Calculated properties

| Compound | Symmetry | System | expt. | Functional | Remark | Highest phonon wavenumber at q = 0 (without LO–TO splitting) [cm-1] |
|---|---|---|---|---|---|---|
| hexagonal-diamond Ge | P63/mmc | +1.5% shear strain between [0001] and [11-20] | unstrained Ge (4-layer polytype, P63/mmc): highest zone-centre phonon = 299 cm⁻¹ (powder, Raman) | MACE-MPA-0+D3(BJ) (machine-learned potential) | without LO-TO splitting | 285 |